First-principles data

Compound	Space group	Case	Method	Volume [A^3/atom]	lab value
Fe₂LaO₅Sr	P4/mmm	-	PBEsol	12.2	-
KGaGeO4	I-4	I-4 order with 100% unlike pairs	MACE-MPA-0 (machine-learned potential)	17.0	-
CrPt9Cu2	P4/mmm	-	MACE-MPA-0 (machine-learned potential)	14.8	-
C₂GaSiZr₄	P6̄m2	-	PBEsol	16.2	-
Hf4C2TeSe	P-6m2	-	PBEsol	16.2	-
Ti3Au5	P4/mmm	-	r2SCAN	17.0	-
Br	I4̄3m	-	LDA	43.9	Br (Cmce): volume 32.25 Å³/atom (80 K, diffraction)
CdCl₆RbSb	P312	under biaxial strain of +1.2% in the (0001) plane	PBEsol	32.4	-
CuZn₇	Fmmm	-	HSE06	14.6	-
Co₄Mn₂Pd₃	C2/m	-	PBEsol	12.6	-
SiTe	P6₃mc	-	r2SCAN+rVV10	31.0	-
ordered HfS₀.₈Se₁.₂	C2/m	-	rev-vdW-DF2	23.8	-
AgTi₂	I4/mmm	ε_[100] = +0.75%, uniaxial	EAM (force field)	17.9	-
Pt₂S₂SeSn	C2/m	-	r2SCAN	21.1	-
GeIr₃Mn₂	P3̄m1	at a pressure of 6 GPa	MS-PBEl	13.5	-
Cd₆MgS₈Zn	P4̄2m	at a pressure of 2 GPa	PBEsol	23.0	-